First-principles data

When wurtzite MgO (space group P63mc) is calculated with DFT-PBEsol (remark: without LO-TO splitting), the highest Γ-point phonon frequency is 526 cm^-1. In the lab, MgO (rocksalt, Fm-3m) shows a highest zone-centre phonon of 396.5 cm⁻¹ (single crystal, 295 K, infrared reflectance).